Q: What does LDA give for SiGe in Fmmm?
A: The lowest optical phonon frequency at Γ (imaginary shown as negative) is 102.4 cm⁻¹.

Task: estimate the r2SCANh result for K6B2SbAsP2 in P1.
Answer: calculated electronic band gap 2.3 eV

Task: estimate the r2SCAN result for BiTiS2 in P-6m2, No. 187 (+3.6% [11-20]/[0001] shear strain).
Answer: mean NN distance 2.553 Å, shortest Bi nearest-neighbour distance 2.827 Å and longest Bi–neighbour distance in the first coordination sphere 2.827 Å

Task: estimate the B3PW91 result for wurtzite CdS in P63mc (-2% uniaxial strain along [0001]).
Answer: calculated electronic band gap 2.5 eV
In the lab, unstrained CdS (wurtzite, P63mc) shows a band gap of 2.42 eV (at Γ).

Q: What does HSE06 give for SnPb2S2Te in P-3m1, No. 164?
A: The calculated minimum direct band gap is 0.598 eV.

Q: What does HSE06+D3(BJ) give for Au2Se2BrCl in P1?
A: The average volume per atom is 26 Å^3/atom.

Task: estimate the PBEsol result for rock salt tin monophosphide in Fm-3m, No. 225.
Answer: average volume per atom 21 Å^3/atom

Task: estimate the r2SCAN+D4+SOC result for CdSr3S4 in Pm-3m, No. 221 (remark: doubtful).
Answer: directionally averaged hole effective mass (harmonic mean) 0.363 m0

Q: What does r2SCAN give for Pb3CrSeTe3 in R3m, No. 160?
A: The magnetic moment is 0.5 μB per atom.

Task: estimate the LDA result for W3Fe in R-3m.
Answer: calculated electronic band gap 0.0 eV

Task: estimate the r2SCAN result for B2 CoFe in Pm-3m (+2.4% biaxial strain in the (110) plane, other dimensions held).
Answer: magnetic moment 2.4 μB per atom
As measured, unstrained Fe0.5Co0.5 (Pm-3m) has a saturation moment per atom of 2.42 μB (magnetization).

Task: estimate the PBEsol result for Al6P3As2Sb in P-4m2 (remark: doubtful).
Answer: mean electronic dielectric constant ε_∞ 9.387, average κ_L at 300 K 27.84 W/m·K, lattice thermal conductivity perpendicular to the c axis at 300 K 33.04 W/m·K, c-axis component of the lattice thermal conductivity tensor at 300 K 17.44 W/m·K, isotropic average of the lattice thermal conductivity tensor at 300 K in the absence of isotopic disorder 28.05 W/m·K and directionally averaged long-wavelength refractive index 3.064